DFT results

r2SCAN+D3(BJ) run on Ba1 O6 Pt1 Te1 [P312, trigonal] finished: average electron effective mass = 1.45 m_0
PBEsol0 run on Pt3 Si3 Ti2 Zr1 [P3m1, trigonal], (0001) in-plane biaxial strain of +2%, no out-of-plane cell relaxation finished: computed VBM–CBM gap = 2.30 eV
optB86b-vdW run on Ga1 Pt1 Ti1 [P63/mmc, hexagonal] finished: volume = 15.2 Å³ per atom
r²SCAN run on ErMnCo4 [F-43m] finished: N(E) within ~0.2 eV of E_F = 0.972 states/eV per atom, spin polarization near the Fermi level = -72.55 %, maximum spin magnetic moment on a single atom = 3.928 Bohr magnetons
GGA-PBEsol run on As1 Ni1 Ta1 [P63/mmc, hexagonal] finished: elastic constant C33 = 245.5 GPa, elastic constant C44 = 89.38 GPa, polycrystalline Poisson's ratio ν (Hill average) = 0.340, aggregate compressional wave velocity V_P = 5.034 km/s, transverse acoustic velocity v_T in polycrystalline form = 2.478 km/s, Θ_D (elastic) = 341.6 K
MACE-MPA-0 (machine-learned potential) run on Be1 S4 Te1 Zn4 [R3m, rhombohedral] finished: volume = 20.6 Å³ per atom
HSE06 run on Mn1 Mo2 W1 [F-43m, cubic] finished: bulk elastic modulus = 288 GPa
GGA-PBEsol run on Be3 S7 Se1 Zn5 [P3m1, trigonal] finished: lowest optical phonon frequency at Γ (imaginary shown as negative) = 35.71 cm⁻¹, orientationally averaged electronic relative permittivity ε_r,∞ = 5.960, κ_ph(300 K) perpendicular to the c axis = 15.64 W m-1 K-1, κ_L,c(300 K) = 9.415 W m-1 K-1, average lattice thermal conductivity of the isotopically pure crystal at room temperature = 14.31 W m-1 K-1, long-wavelength index of refraction (isotropic average) = 2.441
LDA run on Cd1 Mg2 S4 Zn1 [Cm, monoclinic] finished: computed VBM–CBM gap = 2.22 eV
r2SCAN+rVV10 run on Au1 Hf1 Ni4 [F-43m, cubic] finished: volume = 12.7 Å³ per atom
r2SCAN+D3(BJ) run on Cl1 H1 S1 Zr1 [R3m, rhombohedral], under uniaxial strain of -1.2% in the [1-100] direction finished: cell parameter a = 3.468 Å, unit-cell edge length c = 19.20 Å, theoretical density = 3.948 g cm⁻³, mean nearest-neighbour distance = 2.293 Å, shortest Cl–neighbor distance in the first coordination shell = 2.615 Å, d_max from Cl to its first coordination shell = 2.696 Å
r2SCAN+D3(BJ) run on As1 Au1 S2 [Cm, monoclinic] finished: theoretical density = 6.174 g cm⁻³, mean nearest-neighbour distance = 2.218 Å, cell parameter a = 11.38 Å, unit-cell parameter b = 3.720 Å, unit-cell edge length c = 4.389 Å, conventional-cell β = 103.3 deg
HSE06 run on Mo1 Pd8 [I4/mmm, tetragonal] finished: computed VBM–CBM gap = 0.00 eV
GGA-PBEsol run on K1 Nb1 O6 Y2 [R3, rhombohedral] (remark: without LO-TO splitting) finished: maximum zone-center phonon frequency (no LO-TO splitting) = 682 cm⁻¹
r²SCAN run on Ga2 Sb1 [P63/mmc, hexagonal], under uniaxial strain of +1.2% in the [0001] direction finished: strain averaged over the two transverse directions = -0.288 %
GGA-PBEsol run on Cu3 Rb1 S2 [C2/m, monoclinic] (remark: without LO-TO splitting) finished: maximum zone-center phonon frequency (no LO-TO splitting) = 326 cm⁻¹
GGA-PBEsol run on Nb1 O4 Y1 [P2/c, monoclinic] (remark: without LO-TO splitting) finished: maximum zone-center phonon frequency (no LO-TO splitting) = 793 cm⁻¹ [measured: Nb1 O4 Y1 (M fergusonite (monoclinic), C2/c): highest zone-centre phonon 815 cm⁻¹ (powder, Raman-active modes only, Raman spectroscopy)]
r2SCAN+SOC run on Cd1 Mg1 Zr1 [P4/nmm, tetragonal] finished: volume = 21.7 Å³ per atom
PET-OMat-S (machine-learned potential) run on Pb2CdS2Se [P-3m1] finished: bulk elastic modulus = 54 GPa
r²SCAN run on Al3 As1 Ga1 N3 [Cm, monoclinic] finished: volume = 13.3 Å³ per atom
SevenNet-0 (machine-learned potential) run on Ge2 Ni3 Pt1 Si2 [Amm2, orthorhombic] (remark: without LO-TO splitting) finished: maximum zone-center phonon frequency (no LO-TO splitting) = 325 cm⁻¹
M11-L run on K1 P1 S2 [P-3m1, trigonal] finished: average electron effective mass = 0.24 m_0
GGA-PBEsol run on Hg2 In1 Rb1 Se4 [I222, orthorhombic], at the lattice parameters of CsHg2InSe4 finished: static relative permittivity = 9.6
HSE06 run on Ac4N2O2BrCl [C222] finished: computed VBM–CBM gap = 1.76 eV
SevenNet-0 (machine-learned potential) run on Mg3N2 [P63/mmc], -0.75% biaxial strain in the (0001) plane (remark: without LO-TO splitting) finished: maximum zone-center phonon frequency (no LO-TO splitting) = 629 cm⁻¹
B1WC run on zincblende MgTe finished: computed VBM–CBM gap = 3.23 eV [measured: band gap 3.6 eV]
GGA-PBEsol run on Cs2Ac2Se3S [Pm] finished: transverse acoustic velocity v_T in polycrystalline form = 1.776 km/s, Θ_D (elastic) = 177.5 K
LDA run on rhombohedral graphite (C) finished: lowest optical phonon frequency at Γ (imaginary shown as negative) = 881.4 cm⁻¹
GGA-PBEsol run on Al1 Ga1 In2 N4 [P3m1, trigonal] finished: volume = 13.2 Å³ per atom
LDA run on half-Heusler HfRhAs [F-43m, cubic] finished: average electron effective mass = 0.21 m_0
EAM (force field) run on Ni4 Pt1 Zr1 [F-43m, cubic] finished: lowest optical phonon frequency at Γ (imaginary shown as negative) = 98.75 cm⁻¹
M08-HX run on Pb5STe4 [R-3m] finished: computed VBM–CBM gap = 3.47 eV